Simulation summary

Within r²SCAN, Li2UO4 (lithium uranium oxide) (I4/mmm) is found to have a density of 5.375 g/cm³, a mean distance to the nearest neighbour of 1.930 Å, a lattice constant a of 4.345 Å, a lattice constant c of 10.34 Å and a mean distance from the Li site to its first shell of neighbours of 1.819 Å. Cs2MnBr4 (I4/mmm) was studied in HSE (remark: not the ground state), where its density equals 3.993 g/cm³, its mean distance to the nearest neighbour equals 2.984 Å, its lattice constant a equals 5.474 Å, its lattice constant c equals 17.78 Å and its mean distance from the Cs site to its 9 nearest neighbours equals 3.785 Å. Experimentally, Cs2MnBr4 (orthorhombic, Pnma) has a density of 3.92 g/cm³ (X-ray density). intermetallic NbMoPtNi (Pmmm) was studied in r²SCAN, where its density equals 12.55 g/cm³, its mean distance to the nearest neighbour equals 2.708 Å, its lattice constant a equals 3.823 Å, its lattice constant b equals 3.837 Å, its lattice constant c equals 3.991 Å and its mean distance from the Nb site to its 12 nearest neighbours equals 2.747 Å. Within GGA-PBEsol, SmMnGe (samarium manganese germanide) (P4/nmm) is found to have a density of 8.011 g/cm³, a mean distance to the nearest neighbour of 2.635 Å, a lattice constant a of 3.951 Å, a lattice constant c of 7.381 Å and a mean distance from the Mn site to its 4 nearest neighbours of 2.452 Å. Experimentally, it has a = 4.134 Å (powder diffraction). Within r2SCAN+rVV10, TiSnPt3Se10 (titanium tin platinum selenide) (P3m1) is found to have a density of 7.607 g/cm³, a mean distance to the nearest neighbour of 2.561 Å, a lattice constant a of 3.718 Å, a lattice constant c of 28.10 Å and a mean distance from the Ti site to its 6 nearest neighbours of 2.592 Å. ScGaAl2As4 (C2/m) was studied in r²SCAN, where its density equals 5.087 g/cm³, its mean distance to the nearest neighbour equals 2.614 Å, its lattice constant a equals 12.54 Å, its lattice constant b equals 3.751 Å, its lattice constant c equals 6.590 Å and its β of the conventional cell equals 99.36 °. Within GGA-PBEsol, intermetallic Ti4CoCu (P4/mmm) is found to have a density of 6.071 g/cm³, a mean distance to the nearest neighbour of 2.610 Å, a lattice constant a of 2.927 Å, a lattice constant c of 10.02 Å and a mean distance from the Cu site to its 12 nearest neighbours of 2.758 Å. intermetallic Ti7Ni (I4/mmm) was studied in r²SCAN, where its density equals 5.082 g/cm³, its mean distance to the nearest neighbour equals 2.703 Å, its lattice constant a equals 4.490 Å, its lattice constant c equals 12.76 Å and its mean distance from the Ti site to its 8 nearest neighbours equals 2.769 Å. intermetallic MgMn2Al5 (I4/mmm) was studied in GGA-PBEsol, where its density equals 3.723 g/cm³, its mean distance to the nearest neighbour equals 2.601 Å, its lattice constant a equals 3.902 Å, its lattice constant c equals 15.76 Å and its mean distance from the Mg site to its 12 nearest neighbours equals 2.913 Å. Pb4Zn3Se7 (R3m) was studied in GGA-PBEsol, where its density equals 7.883 g/cm³, its mean distance to the nearest neighbour equals 2.825 Å, its lattice constant a equals 4.031 Å, its lattice constant c equals 70.84 Å and its mean distance from the Se site to its 6 nearest neighbours equals 2.882 Å. Within GGA-PBEsol, Co3CuInSb (P3m1) is found to have a density of 9.915 g/cm³, a mean distance to the nearest neighbour of 2.533 Å, a lattice constant a of 4.209 Å, a lattice constant c of 5.205 Å and a mean distance from the Sb site to its 14 nearest neighbours of 2.780 Å. Fe2Ir4Au3 (C2/m) was studied in GGA-PBEsol, where its density equals 18.71 g/cm³, its mean distance to the nearest neighbour equals 2.661 Å, its lattice constant a equals 8.606 Å, its lattice constant b equals 3.912 Å, its lattice constant c equals 8.169 Å and its β of the conventional cell equals 108.2 °.